DFT results

We ran MACE-MPA-0 (machine-learned potential) on TiPtSeSTe2 (P1) (remark: doubtful: it includes the strain energy of another functional's geometry) and found that its E$_{form}$ is -0.7 eV atom⁻¹.
We ran r²SCAN on Sc$_4$Pb$_3$Ge$_5$ (Cm, no. 8) and found that its bulk modulus is 71 GPa.
We ran r²SCAN+SOC on a neutral carbon interstitial in Ca$_2$PtAl$_3$ (R-3m, no. 166) (24-atom supercell, elemental reference states) and found that its formation energy is 2.2 eV.
We ran HSE06 on the (010) face of K$_2$AuAgO$_4$ (Amm2, no. 38) (6.4 Å slab) and found that its computed band gap is 1.6 eV.
When the (110) face of MgRuIn$_2$ (Cmcm, no. 63) (9.7 Å slab) is calculated with LDA, the density of states within about 0.2 eV of the Fermi energy is 0.687 states/eV per atom.
We ran WC on Cu$_8$LiZn$_5$ (C2/m, no. 12) and found that its density of states within about 0.4 eV of the Fermi energy is 0.265 states/eV per atom.
When the (001) face of FePd$_3$Cu (Cmcm, no. 63) (3.9 Å slab) is calculated with PBEsol+SOC, the electron work function is 5.0 eV.
We ran BLYP on the (100) face of Sc$_2$AlSi$_2$ (P4/mbm, no. 127) (13.1 Å slab) (remark: doubtful: it includes the strain energy of another functional's geometry) and found that its specific surface energy is 1.1 J/m^2.
When selenium substituting for tellurium (site 3 of 4) in GeBi$_4$Te$_7$ (P-3m1, no. 164) (14.3% Se doping) is calculated with LDA, the computed largest E$_g$ near the Fermi energy is 0.456 eV and the computed highest occupied to lowest unoccupied eigenvalue gap is 0.456 eV. In experiments on undoped GeBi4Te7 (P-3m1), the band gap is 0.21 eV (powder, temperature dependence of resistivity in the intrinsic region).
When Li$_2$CaBr$_4$ (C2/m, no. 12) is calculated with HISS, the computed band gap is 6.5 eV.
When the (100) face of Cs$_4$Cl$_3$Br (I4/mmm, no. 139) (7.0 Å slab) is calculated with MACE-MPA-0 (machine-learned potential), the specific surface energy is 0.1 J/m^2.
We ran PBEsol on the (11-20) face of Ti$_2$PdN (P6$_3$/mmc, no. 194) (4.4 Å slab) and found that its density of states within about 0.2 eV of the Fermi energy is 0.788 states/eV per atom.